How well do first-principles methods describe sillenite Bi12GeO20?

Static dielectric constant
- expt.: 38 (constant strain)
- expt.: 40
- calculated, HSEsol: 35.3
- calculated, HSE06+D3: 32
- calculated, r2SCAN+D3: 34.1
- calculated, revPBE+D3: 32.6
- calculated, r2SCAN+D4: 35
- calculated, revPBE: 60.3
- calculated, PBE0: 43.1
- calculated, r2SCANh: 38.6
- calculated, PBEsol: 33.9
- calculated, HSE06: 44.4
- calculated, LDA: 31.6
- calculated, r²SCAN: 37.5
- calculated, PBE: 41.2
- calculated, PBE+D3: 33.5

Lattice constant a
- expt.: 10.146 Å (single crystal)
- calculated, BLYP: 10.55 Å
- calculated, revTPSS: 10.15 Å
- calculated, vdW-DF3-opt2: 10.17 Å
- calculated, PBEsol: 10.12 Å
- calculated, r2SCANh: 10.17 Å
- calculated, LDA: 9.991 Å
- calculated, rev-vdW-DF2: 10.2 Å
- calculated, PBE+D3: 10.18 Å
- calculated, r²SCAN: 10.2 Å
- calculated, HSE06: 10.21 Å
- calculated, optB86b-vdW: 10.17 Å
- calculated, PBE: 10.33 Å
- calculated, PBE0: 10.21 Å
- calculated, HSEsol: 10.07 Å

Longitudinal speed of sound
- expt.: 3.237 km/s (cubic, single crystal, 295 K, Hill average of single-crystal constants, adiabatic, resonance)
- expt.: 3340 m/s, or 3.34 km/s (point group 23, single crystal)
- calculated, r²SCAN: 3.42 km/s